Simulation summary

With DFT-HSE06, we obtain for Mn4Rh4Co3IrSi4 (space group P-43m) a computed band-gap energy of 0.00 eV.

With DFT-HSE06, we obtain for zinc at the aluminum position in MgCu$_{6}$Al (space group P-6m2, hexagonal) (substituted fraction x = 1/6) a N(E) within ~0.4 eV of E$_{F}$ of 0.237 states/eV per atom.

With DFT-PBEsol, we obtain for BaPdInGa (space group R3m) a computed band-gap energy of 0.00 eV.

Calculations on ordered Sn$_{0.5}$Ge$_{0.5}$S$_{0.75}$Se$_{1.25}$ (space group Pm, monoclinic) with r2SCAN+rVV10 yield an electron band mass of 0.45 m_0.

Calculations on Cu12AlGe3 (space group Im-3m) with DFT-PBEsol yield a ΔH$_{f}$ of -0.06 eV per atom.

Calculations on TaCo (space group Cmcm, orthorhombic) with SOGGA yield a computed band-gap energy of 0.00 eV.

With DFT-HSE06, we obtain for BaMgO$_{2}$ (space group Pnma, orthorhombic) a computed band-gap energy of 4.76 eV.

Calculations on a neutral platinum vacancy in Y$_{4}$PtSe$_{2}$S (space group P2/m, monoclinic) (pure-element reservoirs, 32-atom supercell) with DFT-PBEsol yield an E$_{f}$ of 2.25 eV.

With DFT-PBEsol, we obtain for a (010)-oriented surface of Sc$_{3}$RhCo$_{2}$Ge$_{3}$ (space group Amm2, orthorhombic) (film thickness 11.0 Å) a computed band-gap energy of 0.00 eV.

Calculations on CaZnPH (space group R-3m, rhombohedral) with PET-OMAD-S (machine-learned potential) yield a second-order elastic constant C$_{44}$ of 46.52 GPa, an isotropic Poisson ratio (VRH) of 0.191, a longitudinal sound speed in the polycrystalline material of 6.013 km/s, a speed of sound (shear waves, polycrystal) of 3.717 km/s and a Debye temperature (elastic) of 483.5 K.

With SCAN+rVV10, we obtain for neutral antisite manganese on the aluminum sublattice in tetragonal YMn2Al2C (space group P4/mmm) (24-atom host supercell) a N(E) within ~0.4 eV of E$_{F}$ of 0.441 states/eV per atom, a spin polarization near the Fermi level of -22.24 %, a net μ$_{spin}$ per cell of 14.27 μ_B and a largest single-site spin moment (m$_{max}$) of 3.637 μ_B.

Calculations on bromine at the iodine position in Cs$_{2}$CaCl$_{2}$I$_{2}$ (space group I4/mmm, tetragonal) (substituted fraction x = 1/10) with PBEsol+D3(BJ) yield a computed maximum gap around the Fermi energy of 4.370 eV and a computed electronic gap between occupied and empty levels of 4.370 eV.

Calculations on Hg substituting for Cd in BaCaCdSb2 (space group Cmc21) (1 in 6) with DFT-r2SCAN yield a substitution energy E$_{sub}$ of 0.36 eV.

With r2SCAN+SOC, we obtain for a (001)-oriented surface of TaIr$_{2}$ (space group I4$_{1}$/amd, tetragonal) (film thickness 12.0 Å) a work function Φ of 5.07 eV.

With DFT-r2SCAN, we obtain for ordered Hf$_{0.5}$Ti$_{1.5}$Ru (space group Amm2, orthorhombic) a mass density of 9.051 g cm⁻³, an average nearest-neighbor distance of 2.672 Å, a lattice constant a of 4.416 Å, a b-axis length of 4.414 Å, a lattice parameter c of 9.869 Å and a mean nearest-neighbour (NN) distance of hafnium for a coordination number of 14 of 2.954 Å.

With PET-OMAD-S (machine-learned potential), we obtain for B$_{5}$N$_{4}$P (space group I-4, tetragonal) a V/N of 7.0 Å³ per atom.

Calculations on Fe$_{2}$B (diiron boride) (space group I4/mcm, tetragonal) with SOGGA yield a N(E) within ~0.4 eV of E$_{F}$ of 0.865 states/eV per atom, a spin polarization near the Fermi level of -6.45 % and a largest single-site spin moment (m$_{max}$) of 1.695 μ_B. Experimentally, Fe2B (I4/mcm) has an ordered moment of 1.9 μB (tetragonal CuAl2-type, for Fe).

Calculations on a neutral Fe vacancy (site 1 of 4) in MnFe15 (space group Pm-3m) (32-atom cell) with MS-B86bl yield a N(E) within ~0.4 eV of E$_{F}$ of 1.021 states/eV per atom, a spin polarization near the Fermi level of 2.30 %, a net μ$_{spin}$ per cell of 75.24 μ_B and a largest single-site spin moment (m$_{max}$) of 3.115 μ_B.

Calculations on ordered Ag$_{2}$HgGeTe$_{0.5}$S$_{1.5}$Se$_{2}$ (space group P1, triclinic) with PET-OMat-S+D3(BJ) (machine-learned potential) yield a speed of sound (shear waves, polycrystal) of 1.439 km/s and a Debye temperature (elastic) of 164.5 K.

With N12, we obtain for sulfur at the arsenic position (next to 4 Ti) in Ba$_{2}$Ti$_{2}$Fe$_{2}$As$_{4}$O (space group Fmmm, orthorhombic) (substituted fraction x = 1/12) (remark: doubtful: it includes the strain energy of another functional's geometry) a substitution energy E$_{sub}$ of -0.98 eV.

Calculations on a (110)-oriented surface of TiIrZn$_{2}$ (space group F-43m, cubic) (film thickness 8.6 Å) with DFT-PBEsol (remark: doubtful: the cells may differ in a second way, such as a distortion that only some of them made, so their differences needn't come from the stated change) yield a surface energy γ of 1.76 J m⁻².

Calculations on a neutral copper vacancy in a sheet of CuSO$_{4}$ (copper sulfate) (24-atom simulation cell) with HSEsol yield an ionization energy of 9.37 eV.

With DFT-r2SCAN, we obtain for P substituting for Ge (site 2 of 7) in Sn3Ge7Si6 (space group Cm) (1 in 14) (remark: doubtful) a N(E) within ~0.4 eV of E$_{F}$ of 0.154 states/eV per atom.

Calculations on ordered CdSe$_{0.2}$Te$_{0.8}$ (space group I-4m2, tetragonal) with DFT-PBEsol yield a bulk modulus B$_{0}$ of 43 GPa.

With DFT-PBEsol, we obtain for TiSiC$_{2}$ (space group R3m, rhombohedral) a ΔH$_{f}$ of -0.13 eV per atom.

Calculations on the (10-11) surface of BaCaBiBr (space group R-3m) (13.5 Å film) with r2SCAN+rVV10 yield an electron affinity χ of 1.77 eV.

Calculations on a neutral arsenic vacancy in ordered AlP$_{0.25}$As$_{0.25}$Sb$_{0.5}$ (space group Amm2, orthorhombic) (48-atom simulation cell) with DFT-HSE06 yield a computed maximum gap around the Fermi energy of 0.548 eV and a computed electronic gap between occupied and empty levels of 0.000 eV.

Calculations on a (100)-oriented surface of Pt$_{5}$Sn (space group Cmmm, orthorhombic) (film thickness 10.0 Å) with DFT-HSE06 (remark: doubtful: it includes the strain energy of another functional's geometry) yield a surface energy γ of 1.66 J m⁻².

With DFT-r2SCAN, we obtain for a (11-20)-oriented surface of Fe$_{3}$Co$_{2}$Ni$_{2}$ (space group R3m, rhombohedral) (film thickness 6.2 Å) a net spin moment of 2.04 μB per atom.

With DFT-HSE06, we obtain for ordered Cd$_{0.5}$Hg$_{0.5}$Se$_{0.25}$Te$_{0.75}$ (space group Pm, monoclinic) a computed maximum gap around the Fermi energy of 0.250 eV and a computed electronic gap between occupied and empty levels of 0.250 eV.

With DD-r2SCANH, we obtain for neutral antisite selenium on the gold sublattice in Cs$_{5}$AuO$_{2}$Se (space group P4/mmm, tetragonal) (36-atom simulation cell) a net μ$_{spin}$ per cell of 1 μ_B and a largest single-site spin moment (m$_{max}$) of 0.253 μ_B.

Calculations on SiGe$_{8}$C (space group Cm, monoclinic) with DFT-PBEsol yield a V/N of 20.5 Å³ per atom.